## XeF4 (I4/m), +3% shear strain between [001] and [110]
HSE06+D3 results
calculated band gap: 5.31 eV

## tetragonal Ba$_2$AgLiTe$_2$F$_2$ (P$\bar{4}$m2), +2.25% shear strain between [001] and [100]
GW (G0W0 from HSE06) results
calculated band gap: 3.51 eV

## Mo (Im-3m), -0.75% biaxial strain in the (111) plane
r2SCAN results
calculated band gap: 0.00 eV
measured: unstrained Mo (Im-3m): band gap 0 eV (a metal, no gap)

## omega-WB$_2$
PBEsol results
calculated band gap: 0.00 eV
measured: band gap 0 eV (metallic, no gap)

## tetragonal Cr$_4$BC (I422), -0.8% biaxial strain in the (001) plane
PBEsol results
calculated band gap: 0.00 eV

## hexagonal ordered TiSe$_{1.5}$Te$_{0.5}$ (P$\bar{6}$m2)
r2SCAN+D3(BJ) results
calculated band gap: 0.00 eV

## tetragonal RbAuF$_4$ (P4/mmm), at 5 GPa
PBEsol results
calculated band gap: 0.00 eV

## orthorhombic NaLi$_2$Ba$_3$SbBi$_2$ (Amm2)
vdW-DF results
calculated band gap: 0.75 eV

## rhombohedral KSbTe$_2$ (R3m), on the lattice of RbSbTe2
HSE06 results
calculated band gap: 1.02 eV

## tetragonal YAu$_2$Sn$_2$ (P4/nmm), on the lattice of YCu2Sn2
HSE06 results
calculated band gap: 0.00 eV

## tetragonal ordered In$_{0.25}$Al$_{0.75}$P (I4/mmm)
HSE06 results
calculated band gap: 0.00 eV

## SiH4 (I-43m), at 1 GPa
HSE06+D3 results
calculated band gap: 7.80 eV

## monoclinic La$_2$TaNbO$_8$ (C2), +0.8% biaxial strain in the (100) plane
GW (G0W0 from HSE06) results
calculated band gap: 6.01 eV

## monoclinic Pb$_2$YNbO$_6$ (C2/m)
HSE06 results
calculated band gap: 3.11 eV

## trigonal SnZnSSe (P3m1), +2% biaxial strain in the (0001) plane
HSE06 results
calculated band gap: 1.37 eV

## monoclinic HfPdAu$_6$ (C2/m), C2/m order with 50% unlike pairs
WC results
calculated band gap: 0.00 eV

## orthorhombic Y$_2$Cu$_2$Cd (Immm)
PBEsol results
calculated band gap: 0.00 eV

## SiGe7 (P-4m2), +3% uniaxial strain along [001], other dimensions held
M06 results
calculated band gap: 0.91 eV

## rhombohedral ordered In$_{0.75}$Al$_{0.25}$P (R$\bar{3}$m), -3% uniaxial strain along [0001]
r2SCAN results
calculated band gap: 0.00 eV
measured: In0.75Al0.25P (alloy, P63mc): band gap 2.05 eV (nanostructure, 300 K, cathodoluminescence)

## tetragonal PbSiN$_2$ (I$\bar{4}$2d)
HSE06 results
calculated band gap: 1.01 eV

## monoclinic CuCdAlSe$_3$ (Cm)
revTPSS results
calculated band gap: 0.38 eV

## tetragonal Na$_2$Fe$_2$OSe$_2$ (I4/mmm), spins up-up-down-down
r2SCAN results
calculated band gap: 0.00 eV

## tetragonal MgSnO$_3$ (P4mm)
PBE0 results
calculated band gap: 3.54 eV
measured: MgSnO3 (phase not stated): optical gap 3.38 eV (film, direct allowed, spray-deposited from 1:1 Mg:Sn solution, annealed at 500 C, Tauc plot)

## Sc4RuPd2Zn (R-3m)
HSEsol results
calculated band gap: 0.00 eV